Calculated properties

Zn₄BaAs₂ (space group Cmmm), NSP calculation / r²SCAN / ΔHf: -0.46 eV atom⁻¹
Hg3AsSe4I (space group P63mc) / HSE06+D3 / ΔHf: -0.27 eV atom⁻¹
LuZrCN (space group P4/mmm) / r²SCAN / ΔHf: -1.48 eV atom⁻¹
InReZr₂ (space group P4/mmm) / r²SCAN / ΔHf: -0.28 eV atom⁻¹
BeIr₂CaSi (space group I4mm) / GGA-PBEsol / ΔHf: -0.71 eV atom⁻¹
CdPdBa₂ (space group Amm2) / GGA-PBE / ΔHf: -0.43 eV atom⁻¹
SbSeI (space group Pnma) / r2SCAN+rVV10 / ΔHf: -0.37 eV atom⁻¹; vs measured: formation enthalpy = -77.31 kJ/mol (powder, 298 K, electromotive force)
Na3MoO3F3 (space group R3) / r²SCAN / ΔHf: -2.64 eV atom⁻¹
Ag₃CsS₈ (space group R3̄m) / r²SCAN / ΔHf: -0.15 eV atom⁻¹
LuCl₃ (space group R3̄) / HSE06+D3 / ΔHf: -2.52 eV atom⁻¹; vs measured: LuCl3 (C2/m): formation enthalpy = -226 kcal/mol (298 K, critical evaluation of experiments)
Ta₂O₅ (space group I4̄) / r²SCAN / ΔHf: -3.09 eV atom⁻¹; vs measured: Ta2O5 (phase not stated): formation enthalpy = -488.8 kcal/mol (298 K, combustion calorimetry)
CoBaLiH₆ (space group Cm) / r²SCAN / ΔHf: -0.44 eV atom⁻¹